## MgZnSc4O8 (F-43m, #216)
GLLB-SC results
reciprocal of the direction-averaged inverse hole effective mass: 1.356 m_e

## Ag6GaSb (Pmm2, #25)
DFT-PBEsol results
V/N: 17.6 Å³ per atom

## Si2GeO6 (C222, #21)
r²SCANh results
calculated E_gap: 6.23 eV

## Au2NiAg (F-43m)
DFT-PBE results
a-axis lattice constant: 6.383 Å
volumetric mass density: 14.31 g/cm3
average nearest-neighbor distance: 2.764 Å

## ferroelectric LiNbO3
RPBE results
E_form: -2.44 eV per atom
measured: formation enthalpy = -2.782 eV/atom (rhombohedral, powder, 298 K, oxide melt solution calorimetry with thermochemical cycle)

## Ca3GeSe4 (Pmmm, #47)
MACE-MPA-0 (machine-learned potential) results
bulk elastic modulus: 50 GPa

## VNi3Si8 (Cmmm, #65)
RPBE results
calculated E_gap: 0.00 eV

## rhombohedral double perovskite Ba2BiTaO6
B3LYP+D3(BJ)-ATM results
calculated E_gap: 4.03 eV
measured: Ba2BiTaO6 (R-3): band gap = 3.2 eV (film, 40 nm, optical absorption)

## BiScN2 (C2/m, #12)
PET-MAD-S 1.6+D3(BJ) (machine-learned potential) results
bulk elastic modulus: 150 GPa

## gamma-TaNO
PET-OMAD-S+D3(BJ) (machine-learned potential) results
V/N: 13.2 Å³ per atom
measured: volume = 13.51 Å³/atom (diffraction)

## ordered Sn0.25Si0.25Ge0.5 (R3m, #160), uniaxially strained by +1.2% along [0001]
DFT-PBEsol results
a-axis lattice constant: 4.108 Å
c: 41.03 Å
volumetric mass density: 4.852 g/cm3
average nearest-neighbor distance: 2.486 Å
minimum first-shell coordination distance d_min of Sn: 2.581 Å
d_max from Sn to its first coordination shell: 2.670 Å

## rutile GeO2 (P42/mnm, #136)
DFT-PBEsol results
remark: without LO-TO splitting
top zone-centre optical mode: 817 1/cm
measured: highest zone-centre phonon = 873 cm⁻¹ (rutile-type, 300 K, micro-Raman spectroscopy)

## RhCo2 (P-3m1, #164)
DFT-PBE results
density of states within about 0.2 eV of the Fermi energy: 1.253 states/eV per atom
⟨vF⟩: 3.158 10⁵ m/s
DOS spin polarization near EF: -46.04 %
highest spin moment of any atom: 1.810 μ_B

## Rb4ZnHgCl8 (Pm, #6), lattice parameters set to Cs4ZnHgCl8 values
DFT-r2SCAN results
electron band mass: 0.93 m_e

## BaCaTi2O6 (P4mm), +2% uniaxial strain along [110], other dimensions held
rigid-ion Morse (force field) results
remark: doubtful: it relaxed to a cell whose proportions differ from the given one's by over 8%
E_strain: 4.654 meV per atom
σ_uniaxial (tensile > 0): 6.014 GPa

## In4Ga2P3As3 (Cm, #8)
HSE06@PBE results
calculated E_gap: 0.93 eV